Computed values

MnIn2O4 (space group Fd-3m) (+1.5% biaxial strain in the (001) plane, other dimensions held) was studied in PBE, where its total magnetic moment per atom equals 0.00 Bohr magnetons per atom. Within PBEsol, PdFe$_2$Co (space group P$\bar{6}$m2, No. 187) is found to have a total magnetic moment per atom of 1.83 Bohr magnetons per atom. Measurements on Fe0.5Ni0.5 (alloy, Fm-3m) find a saturation moment per atom of 1.56 μB (single crystal, 300 K, disordered, volume magnetization). Within PBEsol, NiFe (space group P4mm, No. 99) is found to have a total magnetic moment per atom of 1.62 Bohr magnetons per atom. Na$_4$Cr$_3$CoO$_8$ (space group P2/m, No. 10) was studied in PBE+U, where its total magnetic moment per atom equals 0.19 Bohr magnetons per atom. Within LDA (VWN), GdCuPb (space group P63/mmc) is found to have a total magnetic moment per atom of 2.35 Bohr magnetons per atom. Within PBEsol, Mn$_3$GeC (space group Pm$\bar{3}$m, No. 221) is found to have a total magnetic moment per atom of 0.59 Bohr magnetons per atom. MgCr$_6$Ge$_6$ (space group P6/mmm, No. 191) was studied in PBE, where its total magnetic moment per atom equals 0.01 Bohr magnetons per atom. BaSrRu$_2$O$_6$ (space group Imm2, No. 44) ((001) in-plane biaxial strain of -2.4%, no out-of-plane cell relaxation) was studied in PBE, where its total magnetic moment per atom equals 0.37 Bohr magnetons per atom. PdNi (space group P$\bar{3}$m1, No. 164) was studied in LDA, where its total magnetic moment per atom equals 0.48 Bohr magnetons per atom. A sheet of CrOCl (+1.6% biaxial strain in its plane) was studied in HSE06, where its total magnetic moment per atom equals 1.00 Bohr magnetons per atom. MnCoSeTe (space group P3m1, No. 156) was studied in r2SCAN, where its total magnetic moment per atom equals 1.48 Bohr magnetons per atom. FePtPdNi (space group Pmmm) (-1.2% biaxial strain in the (100) plane) was studied in PBEsol, where its total magnetic moment per atom equals 1.14 Bohr magnetons per atom. KCr$_3$O$_8$ (space group C2/m, No. 12) (+2% [001] uniaxial strain, lateral dimensions fixed) was studied in PBE, where its total magnetic moment per atom equals 0.25 Bohr magnetons per atom. Ni$_3$Cu$_4$ (space group C2/m, No. 12) (under uniaxial strain of +1.5% in the [010] direction) was studied in PBEsol, where its total magnetic moment per atom equals 0.02 Bohr magnetons per atom. Within HSE06, BaSrRuTiO$_6$ (space group I$\bar{4}$m2, No. 119) is found to have a total magnetic moment per atom of 0.20 Bohr magnetons per atom. Within PBEsol, β-Cu2P2O7 (space group C2/m) (+1% biaxial strain in the (100) plane, other dimensions held) (remark: not the ground state) is found to have a total magnetic moment per atom of 0.16 Bohr magnetons per atom. Within PBEsol, CoAlNi (space group P3m1) is found to have a total magnetic moment per atom of 0.00 Bohr magnetons per atom. Within PBEsol, CuMnSb (space group I$\bar{4}$m2, No. 119) (under uniaxial strain of +2% in the [001] direction) is found to have a total magnetic moment per atom of 0.00 Bohr magnetons per atom. Fe$_2$CoPdB$_2$ (space group Cm, No. 8) (in the Fe$_2$CoNiB$_2$ lattice) was studied in WC, where its total magnetic moment per atom equals 0.82 Bohr magnetons per atom. Within AM05, C14 Laves phase TiFe2 (space group P63/mmc) (-4.5% biaxial strain in the (0001) plane) is found to have a total magnetic moment per atom of 0.28 Bohr magnetons per atom. Within PBEsol, CsCl-type cobalt monosilicide (space group Pm$\bar{3}$m, No. 221) is found to have a total magnetic moment per atom of 0.24 Bohr magnetons per atom. Within LDA, BaMnAu₂ (space group P4/mmm, tetragonal) is found to have a total magnetic moment per atom of 1.04 Bohr magnetons per atom. When Fe3O4 (Fd-3m) is measured, the saturation moment per atom is 0.586 μB (inverse spinel, low temperature). ferrosoferric oxide (space group Fd$\bar{3}$m, No. 227) was studied in AM05 (remark: not the ground state), where its total magnetic moment per atom equals 0.86 Bohr magnetons per atom. Within r2SCAN, MoCrO$_4$ (space group Cmm2, No. 35) is found to have a total magnetic moment per atom of 0.00 Bohr magnetons per atom. Within PBEsol, MnVAs2Br2 (space group Pm) (+3% shear strain between [010] and [001]) is found to have a total magnetic moment per atom of 0.66 Bohr magnetons per atom. Within PBE+U, Na$_2$Mn$_2$Ga$_2$O$_7$ (space group P$\bar{3}$m1, No. 164) is found to have a total magnetic moment per atom of 0.61 Bohr magnetons per atom. As measured, unstrained Mn3SnC (cubic antiperovskite, Pm-3m) has a saturation moment per atom of 0.234 μB (powder, 5 K, SQUID magnetization). Within LDA, Mn$_3$SnC (space group Pm$\bar{3}$m, No. 221) (+1% (001) biaxial strain) is found to have a total magnetic moment per atom of 0.65 Bohr magnetons per atom. In the lab, BiFeO3 (perovskite) shows a saturation moment per atom of 0.01 μB (in a saturating field, 5 K, weak ferromagnetism of canted antiferromagnet, epitaxial film, SQUID magnetometry). super-tetragonal bismuth iron oxide (external pressure of 3 GPa) was studied in HSE06, where its total magnetic moment per atom equals 0.00 Bohr magnetons per atom. Within PBE, SrPbRu$_2$O$_6$ (space group Pmn2$_1$, No. 31) is found to have a total magnetic moment per atom of 0.36 Bohr magnetons per atom. CrMnAs2 (space group Pmc21) was studied in PBE, where its total magnetic moment per atom equals 0.77 Bohr magnetons per atom. PbO-type iron monotelluride was studied in r2SCAN+rVV10, where its total magnetic moment per atom equals 1.26 Bohr magnetons per atom. Within RPBE, MnFeNi$_2$ (space group Pmmm, No. 47) (+1% (100) biaxial strain) is found to have a total magnetic moment per atom of 1.89 Bohr magnetons per atom.